Calculated properties

HSEsol predicts that Al1 N3 Sc1 Y1 in P3m1, #156 has a calculated bandgap energy of 1.25 eV. As measured, Si0.5Ge0.5 (alloy, amorphous) has an optical gap of 1.43 eV (film, hydrogenated a-Si,Ge:H, about 50 at.% Ge, magnetron sputtered, Tauc plot). rSCAN predicts that ordered Si0.5Ge0.5 in P-6m2, #187 (-3.6% biaxial strain in the (10-10) plane) has a calculated bandgap energy of 0.00 eV. Measurements on unstrained Ir (Fm-3m) find a band gap of 0 eV (a metal, no gap). optB86b-vdW predicts that fcc Ir in Fm-3m, #225 (+3% biaxial strain in the (001) plane, other dimensions held) has a calculated bandgap energy of 0.00 eV. When Al0.5In0.5P (alloy, F-43m) is measured, the smallest direct gap is 2.61 eV (film, 6e+17 carriers per cm³, p-type cladding layer in laser structure, photoreflectance). GLLB-SC predicts that InAlP2 in P-4m2 has a calculated bandgap energy of 2.53 eV. DFT-PBE gives Ca1 Pb1 S2 in P4/mmm, #123 a calculated bandgap energy of 0.77 eV. DFT-HSE06 predicts that half-Heusler LiAlSi (at 5 GPa) has a calculated bandgap energy of 0.58 eV. PBE+D3(BJ) gives rock-salt BaTe in Fm-3m, #225 (-0.75% uniaxial strain along [110]) a calculated bandgap energy of 1.54 eV. DFT-PBEsol gives VTa2C3 in P-3m1 (on the lattice of ZrTa2C3) a calculated bandgap energy of 0.00 eV.